Na2TaNbO6 (space group R3) / AM05 (remark: doubtful) / m_h* (harmonic average over directions) 4.218 mₑ
Ti2RuFeO6 (space group R3) / CHGNet 0.3.0 (machine-learned potential) (remark: without LO-TO splitting) / ω_max(Γ) 466 cm⁻¹
Ti3MoSi4 (space group Pmmm), -2.25% (010) biaxial strain / DFT-PBEsol (remark: doubtful) / E(ε) − E(0) 14.77 meV/atom
MgSnO2 (space group Imma), uniaxial strain ∥ [010]: +1.5%, transverse dimensions constant / DFT (LDA) / calculated bandgap 1.6 eV
Mg2AlNbS6 (space group R3) / PET-OMat-S (machine-learned potential) / ΔH_f -1.1 eV atom⁻¹
NbCoSn half-Heusler / DFT-r2SCAN / V/N 17 A^3/atom; vs lab value: volume 17.53 Å³/atom (diffraction)
AgCuGa2Se4 (space group I-4), +2% (001) biaxial strain / DFT-PBEsol (remark: doubtful: the gap is so narrow that the bands may be crossed or inverted) / calculated E_g (direct) 0.027 eV
CuAu-type InGaP2 / DFT-PBE / elastic stiffness coefficient c33 104.5 GPa / elastic stiffness coefficient c44 50.16 GPa / Poisson's ratio from the Hill-averaged bulk and shear moduli 0.255 / empirically estimated Vickers hardness 5.912 GPa / longitudinal acoustic velocity (polycrystalline average) 5.233 km/s / aggregate shear-wave velocity V_S 3.001 km/s
SbBN2 (space group C2/m), +1.2% (100) biaxial strain / DFT (LDA) (remark: doubtful: the gap is so narrow that the bands may be crossed or inverted) / calculated E_g (direct) 0.762 eV
BaPd2PSb (space group P4mm) / DFT-PBEsol (remark: without LO-TO splitting) / ω_max(Γ) 282 cm⁻¹
CuInSe2 (space group P-4m2), at 0.5 GPa / PET-MAD-S 1.6 (machine-learned potential) / min. optical phonon freq. at Γ (imag. as negative) 52.37 cm⁻¹
SrCl2 (space group P4_2/mnm) / MACE-MPA-0 (machine-learned potential) / V/N 35 A^3/atom; vs lab value: SrCl2 (Fm-3m): volume 28.23 Å³/atom (diffraction)